Computed values

PBE run on PbSnSTe (space group R3m) finished: lattice constant a = 4.388 Å, lattice constant c = 21.60 Å, density = 6.716 g/cm³, mean distance to the nearest neighbour = 3.021 Å, shortest distance between two atoms = 2.959 Å
LDA run on PbBr2 (space group P63mc), sheet, 3 layers (remark: doubtful) finished: ionization energy = 6.8 eV
PBEsol run on GeSiO4 (space group Cmmm), (1 0 0) facet, 15.3 Å thin film finished: ionization energy = 8.0 eV
PBE run on zincochromite (ZnCr2O4), neutral Zn vacancy defect (Vac_Zn), calculated in a cell of 28 atoms (remark: not the ground state) finished: net spin moment of the cell = 22 μB, largest spin moment on one atom = 2.906 μB
r2SCAN run on NbMoN2 (space group Pmm2), substitutional Hf impurity at the Nb site (Hf_Nb), 1/8 substitution finished: density of states within about 0.4 eV of the Fermi level = 0.361 states/eV per atom
PBE run on orthorhombic ZnGeN2 (space group Pna21) finished: theoretical band gap = 1.7 eV; vs measured: band gap 3.2 eV (powder, diffuse reflectance at room temperature)
PBEsol run on TiRu3O8 (space group R-3) finished: density of states within about 0.4 eV of the Fermi level = 0.673 states/eV per atom
PBEsol run on SnPbSSe (space group R3m), neutral Sn-on-Pb antisite defect (Sn_Pb), calculated in a cell of 28 atoms (remark: doubtful: the k-points may have missed a band edge, or a crossing of bands) finished: theoretical gap between filled and empty levels = 0.042 eV
PBE run on h-ScN (space group P63/mmc) finished: electron effective mass = 0.37 electron masses
HSE06 run on Na2ReBr6, nanosheet finished: magnetic moment = 0.3 μB per atom
AM05 run on Mo, (111)-oriented slab, ≈8-Å-thick layer finished: theoretical band gap = 0.0 eV
PBE+D3(BJ) run on Fe2PBr (space group P4mm), nanosheet, 2-layer-thick film finished: magnetic moment = 1.1 μB per atom
PBE run on CaIn2 (space group P6_3/mmc), substitutional Sr impurity at the Ca site (Sr_Ca), 1/12 substitution finished: lattice constant a = 4.974 Å, lattice constant c = 7.837 Å, mean distance from the doped site to its 14 nearest neighbours = 3.580 Å, change in volume per atom = 0.851 %
PBE run on K4ZnCSe (space group R3m), (11-20) facet, 5.5 Å thin film finished: mean distance to the nearest neighbour = 2.577 Å, distance between the film's outermost nuclei = 3.623 Å, shortest distance between two atoms = 1.858 Å
WC run on Nb2GeSe (space group Imm2) finished: density of states within about 0.4 eV of the Fermi level = 0.308 states/eV per atom
PBE run on GeSi3 (space group C2) finished: density of states within about 0.2 eV of the Fermi level = 0.101 states/eV per atom
PBE run on Cs2PbSnICl5 (space group Pmmm) finished: hole mass (harmonic mean over directions) = 0.150 m_e
PBE0@PBE run on wurtzite CdTe (space group P6_3mc), (10-10) facet, 12.1 Å thin film finished: electron affinity = 3.6 eV; vs measured: CdTe (cubic, F-43m): electron affinity 4.28 eV
PBE run on MnCoP (space group Pnma) finished: magnetic moment = 1.0 μB per atom; vs measured: saturation moment per atom 1.01 μB (powder, magnetization)
PBE run on K2RuMoO6 (space group P4/mmm), neutral O vacancy (next to 2 Ru), 30-atom cell, from the pure elements finished: formation energy = 2.9 eV
r2SCAN+D4 run on In2SeS (space group P3m1), nanosheet, 4-layer-thick film (remark: doubtful) finished: electron affinity = 4.5 eV
GFN1-xTB (tight binding) run on Si5Ge2Sn3 (space group R3m) finished: bulk modulus = 68 GPa
PBE run on cubic CsCdCl3 (space group Pm-3m) finished: shear modulus (Hill average) = 13.98 GPa, Young's modulus (Hill average) = 36.28 GPa, elastic constant C11 = 52.26 GPa, elastic constant C12 = 18.68 GPa, elastic constant C44 = 12.37 GPa, Poisson's ratio (Hill average) = 0.298
LDA run on CoAgCu (space group I4mm), (110) surface, 7.4 Å film finished: mean distance to the nearest neighbour = 2.409 Å, distance between the film's outermost nuclei = 5.894 Å, shortest distance between two atoms = 2.306 Å